Simulation summary

compound  symmetry  system  measured  functional  remark  result
BeLi2Br4  I-42m  -  -  PET-OMAD-S (machine-learned potential)  without LO-TO splitting  ω_max(Γ) 487 cm⁻¹
TaRu5Al4  P4/mmm  -  -  DFT (PBEsol)  -  softest optical mode frequency at q = 0 (negative if unstable) 69.07 cm⁻¹; ab-plane electron-phonon resistivity at 300 K 10.07 μΩ cm; c-axis electron-phonon resistivity at 300 K 31.17 μΩ cm; λep 0.362; electronic mean free path at T = 300 K 9.867 nm
IrRu  Pmmn  -  -  DFT (r2SCAN)  -  atomic volume 13.9 A^3/atom
Ni2In3  P-3m1  +1.6% uniaxial strain along [11-20], other dimensions held  -  DFT (PBEsol)  -  electronic density of states near the Fermi level (within about 0.2 eV) 0.342 states/eV per atom; E(ε) − E(0) 2.344 meV/atom; stress along the uniaxial loading direction (positive for tension) 2.587 GPa
Fe3N  P6322  -  saturation moment per atom = 1.49 μB (ε, 298 K)  HSE12s  -  magnetization M 2.45 Bohr magnetons per atom
MoNiAl2  P4/mmm  -  -  HISS  doubtful: differences from other cells or methods may come from unequal k-meshes, smearings or other settings; without LO-TO splitting  ω_max(Γ) 410 cm⁻¹
CdPSe3  R-3  -  -  MACE-MPA-0+D3(BJ) (machine-learned potential)  -  ΔHf -0.33 eV per atom
vanadium digermanide  I4/mmm  -  -  PET-OMAD-S (machine-learned potential)  -  single-crystal elastic constant C44 130.8 GPa; Poisson's ratio (Voigt–Reuss–Hill average) 0.211; aggregate compressional wave velocity VP 5.980 km s⁻¹; aggregate shear-wave velocity VS 3.620 km s⁻¹; Debye temperature ΘD from the average sound velocity 490.9 K
KRb3Sr4Bi4  I4mm  (001)-plane biaxial strain: +3.6%  -  SevenNet-0+D3(BJ) (machine-learned potential)  doubtful: it relaxed to a cell whose proportions differ from the given one's by over 8%; without LO-TO splitting  ω_max(Γ) 104 cm⁻¹
MnHgCl2  C2/m  (010) biaxial strain, ε∥ = +2.4%, ε⊥ = 0  -  PBEsol+DMFT  -  calculated electronic band gap 2.05 eV
BiGeTe2  R-3m  -  -  hybrid DFT (HSE06)  -  electronic density of states near the Fermi level (within about 0.2 eV) 0.441 states/eV per atom; average Fermi velocity 9.979 10⁵ m/s
Na3In3SeS5  P31m  pressure: 1 GPa  -  DD-r2SCANH  -  calculated electronic band gap 3.47 eV
CaNiPb  P4/nmm  -  -  WC  -  electronic density of states near the Fermi level (within about 0.2 eV) 0.807 states/eV per atom; VRH shear modulus G 22.83 GPa; isotropic Young's modulus in the Voigt–Reuss–Hill (VRH) scheme 61.18 GPa; single-crystal elastic constant C11 108.6 GPa; single-crystal elastic constant C12 44.92 GPa; single-crystal elastic constant C13 42.65 GPa
MgHfIrIn  F-43m  -  -  hybrid DFT (HSE06)  -  single-crystal elastic constant C44 108.0 GPa; Poisson's ratio (Voigt–Reuss–Hill average) 0.325
CaRuO4  I41/a  (001)-plane biaxial strain: -1%  -  hybrid DFT (HSE06)  -  atomic volume 12.9 A^3/atom
Bi4Se3O4  Amm2  (010) biaxial strain, ε∥ = -3.6%, ε⊥ = 0  -  hybrid DFT (HSE06)  -  softest optical mode frequency at q = 0 (negative if unstable) 39.88 cm⁻¹
MgZrPd2  Fm-3m  -  -  DFT (PBEsol)  without LO-TO splitting  ω_max(Γ) 265 cm⁻¹
Pt4SeS3  I-42m  -  -  DFT (r2SCAN)  doubtful  reciprocal of the direction-averaged inverse hole effective mass 0.487 mₑ
Y6Al2C  Fm-3m  in the unit cell of Y6Al2O  -  DFT (r2SCAN)  -  average distance from each atom to its closest neighbor 2.589 Å; average C-site bond length (6 nearest neighbors) 2.363 Å
ZrTi2C  C2/m  -  -  vdW-DF3-opt2  -  electronic density of states near the Fermi level (within about 0.4 eV) 0.964 states/eV per atom
ordered Sn0.5Si0.5O2  P2221  -  -  AM05  -  conduction-band effective mass 0.69 mₑ
CoAs2  P21/c  +0.5% uniaxial strain along [010]  unstrained CoAs2 (P21/c): band gap = 0.35 eV (thermal gap, approximate)  DFT (r2SCAN)  -  calculated electronic band gap 0.24 eV
LaHgBiO  P4/nmm  -  -  DFT (PBEsol)  without LO-TO splitting  ω_max(Γ) 329 cm⁻¹
Cs2HfCl2I4  C2/m  -  -  hybrid DFT (HSE06)  -  calculated electronic band gap 3.43 eV
MgRhZn  I4mm  -  -  DFT (PBEsol)  -  single-crystal elastic constant C13 81.71 GPa; single-crystal elastic constant C33 97.08 GPa; single-crystal elastic constant C44 81.93 GPa; direction-averaged Drude plasma frequency 5.253 eV; in-plane Drude plasma frequency 4.709 eV; ωp ∥ c 6.199 eV
cubic cesium cadmium chloride  Pm-3m  -  volume = 28.12 Å³/atom (diffraction)  hybrid DFT (HSE06)  -  atomic volume 29.6 A^3/atom
SrMn2P2  P-3m1  in the unit cell of CaMn2P2  -  PBEsol+U+SOC  -  magnetization M 0.63 Bohr magnetons per atom
SrBr2  P42/mnm  -  -  DFT (r2SCAN)  without LO-TO splitting  ω_max(Γ) 146 cm⁻¹
HfSnS4  I-4  -  -  DFT (PBEsol)  -  static dielectric constant 9.4
ordered MgS0.5Se0.5  I-42d  (001)-plane biaxial strain: -2%  -  DFT (r2SCAN)  -  softest optical mode frequency at q = 0 (negative if unstable) 92.22 cm⁻¹; direction-averaged lattice contribution to the thermal conductivity at 300 K 14.04 W/m-K; lattice contribution to the thermal conductivity normal to the c axis at 300 K 13.87 W/m-K; lattice thermal conductivity in the c direction at 300 K 14.39 W/m-K; isotopically pure lattice thermal conductivity κ_pure at 300 K, averaged over x, y and z 14.78 W/m-K
ordered In0.8Ga0.2As  R3m  -  -  TM  -  ΔHf -0.18 eV per atom
β-beryllium nitride  -  -  Be3N2 (Ia-3): band gap = 3.8 eV (film, ellipsometry)  hybrid DFT (HSE06)  -  calculated electronic band gap 4.69 eV